[DFT-PBE] CdSnO3 (R32): volume = 13.5 Å³ per atom
[DFT-r2SCAN] Cr2MoN4Zr (P3m1) (remark: not the ground state): density = 7.072 g/cm³, mean distance to the nearest neighbour = 2.138 Å, lattice constant a = 2.958 Å, lattice constant c = 10.76 Å, mean distance from the Cr site to its 6 nearest neighbours = 2.104 Å
[SevenNet-l3i5+D3(BJ) (machine-learned potential)] Sc5Al3N8 (R-3m), -3% uniaxial strain along [1-100]: energy relative to the unstrained cell = 9.204 meV/atom, uniaxial stress, positive in tension = -10.27 GPa
[LDA+SOC] SnTe4Ti (P3m1): density of states within about 0.2 eV of the Fermi level = 0.694 states/eV per atom
[SCAN] Hf3TiO8 (Amm2) (remark: doubtful: it includes the strain energy of another functional's geometry): formation energy = -3.71 eV per atom
[DFT-PBEsol] GeN4Sn2 (Pm): computed band gap = 0.29 eV
[DFT (LDA)] NiPtRu2 (P4/mmm), at the lattice parameters of Fe2PtNi: net magnetic moment = 0.00 μB per atom
[r2SCAN+D3(BJ)] simple cubic Bi: volume = 33.9 Å³ per atom [expt.: Bi (R-3m): volume = 35.39 Å³/atom (diffraction)]
[MEAM (force field)] Co2FeMn (P4/mmm): bulk modulus = 194 GPa
[DFT-PBEsol] CoFeMnNi5 (P4/mmm), at the lattice parameters of MnFePtNi5 (remark: doubtful): density of states within about 0.2 eV of the Fermi level = 2.057 states/eV per atom, spin polarisation near the Fermi level = -11.14 %
[PBE+D3(BJ)] TiPtSe4 (P2/m): formation energy = -0.66 eV per atom
[Stillinger-Weber (force field)] ordered Cd0.75Zn0.25S0.5Se0.5 (R3m), -1.5% (11-20) biaxial strain: volume = 24.2 Å³ per atom
[MACE-MPA-0 (machine-learned potential)] CuNi3TaW (R3m): bulk modulus = 250 GPa
[rev-vdW-DF2] Ge2PbSnTe5 (P3m1), -1% (0001) biaxial strain: strain normal to the (0001) plane = 1.225 %
[revPBE] Ag3Pd3Sn2 (Pm): density of states within about 0.2 eV of the Fermi level = 0.343 states/eV per atom
[DFT (LDA)] Cr2CuS4 (C2/m) (remark: not the ground state; doubtful: it includes the strain energy of another functional's geometry): formation energy = -0.62 eV per atom
[SevenNet-l3i5+D3(BJ) (machine-learned potential)] ordered LiGa0.5Al0.5Ge (R3m), [11-20], [0001] shear strain component = +1.8% (remark: without LO-TO splitting): highest zone-center phonon frequency = 348 cm⁻¹
[DFT-PBE] PbGeNAs (P3m1), on the lattice of PbTiNAs: density of states within about 0.2 eV of the Fermi level = 0.341 states/eV per atom, mean Fermi velocity = 8.488 10⁵ m/s
[PET-OMat-S (machine-learned potential)] α-N4Si3 (P31c), uniaxial [11-20] strain of -2.4%: energy relative to the unstrained cell = 6.443 meV/atom, uniaxial stress, positive in tension = -8.108 GPa
[DFT (LDA)] Hg2SeTe (R3m) (remark: without LO-TO splitting): highest zone-center phonon frequency = 169 cm⁻¹
[DFT-PBEsol] CoAg3 (Pmm2): density of states within about 0.2 eV of the Fermi level = 0.987 states/eV per atom, mean Fermi velocity = 2.617 10⁵ m/s, spin polarisation near the Fermi level = -71.79 %, largest spin moment on one atom = 1.727 μB
[DFT-HSE06] O6ScTaTi (P42nm), at the lattice parameters of AlTiTaO6: computed band gap = 4.12 eV
[SCAN] AlS3Y (R-3c), under 2.5 GPa (remark: doubtful: it includes the strain energy of another functional's geometry): enthalpy relative to the Pm-3m structure = -357.2 meV/atom
[MACE-MPA-0 (machine-learned potential)] AlGa2N3 (I-4m2) (remark: without LO-TO splitting): highest zone-center phonon frequency = 732 cm⁻¹
[DFT-PBEsol] ordered Zr0.2Ti0.8N (I4/m), uniaxial [100] strain of -3%: volume = 9.7 Å³ per atom
[CHGNet 0.3.0 (machine-learned potential)] tetragonal O3W (P4/ncc), uniaxial [110] strain of -3% (remark: doubtful): energy relative to the unstrained cell = 12.57 meV/atom, uniaxial stress, positive in tension = -7.251 GPa
[PET-OMat-S (machine-learned potential)] Br3GaIn3 (Pm-3m) (remark: without LO-TO splitting): highest zone-center phonon frequency = 111 cm⁻¹
[MACE-MPA-0 (machine-learned potential)] ordered Sn0.2Si0.8C (P3m1): volume = 11.6 Å³ per atom
[DFT (LDA)] CFe4 (Pm-3m), magnetic ordering: ferromagnetic (remark: doubtful): volume = 9.9 Å³ per atom
[DFT-PBE] zinc-blende GaN (F-43m), +1.5% biaxial strain in the (001) plane: volume = 11.9 Å³ per atom [expt.: unstrained GaN (P63mc): volume = 11.52 Å³/atom (diffraction)]
[PET-OMat-S (machine-learned potential)] ordered Cd0.5Hg0.5Te (R3m): volume = 36.7 Å³ per atom
[DFT-PBEsol] Sr3Si2P4 (C2/c), on the lattice of Sr3Si2As4: computed smallest direct gap = 1.163 eV